First-principles data

## monoclinic CrPAs (C2/m, monoclinic), [010], [001] shear strain component = +4.5%
LDA results
electronic density of states near the Fermi level (within about 0.2 eV): 0.265 states/eV per atom

## wurtzite indium phosphide (P6₃mc, hexagonal), +2% (0001) biaxial strain, out-of-plane dimension fixed
WC results
calculated lowest direct bandgap: 0.383 eV
measured: InP (P63mc): band gap 1.42 eV (nanostructure, 300 K, photoluminescence)

## tetragonal scandium indium nitride (ScInN₂) (P4/mmm, tetragonal)
LDA results
E_f: -1.09 eV/atom

## monoclinic GaAlCu₂Co₂As₂ (Pm, monoclinic), under biaxial strain of +2.4% in the (100) plane
PBE results
a-axis lattice constant: 5.598 Å
b-axis lattice constant: 3.424 Å
c-axis lattice parameter: 5.997 Å
density ρ: 7.099 g/cm³
⟨dNN⟩: 2.367 Å
minimum first-shell distance around Ga: 2.381 Å

## BiScO3 (P3m1)
MACE-MPA-0 (machine-learned potential) results
E_f: -2.37 eV/atom

## rhombohedral indium gallium telluride (InGaTe₂) (R3m, rhombohedral)
PBE+D3(BJ) results
lowest Γ-point phonon frequency excluding acoustic modes (imaginary reported as negative): 38.22 1/cm

## BaSrZrPbO6 (Pmmm)
PBEsol results
calculated band gap: 1.65 eV

## HgZnS2 (P3m1), at 4 GPa
LDA results
ΔV/V: -4.874 %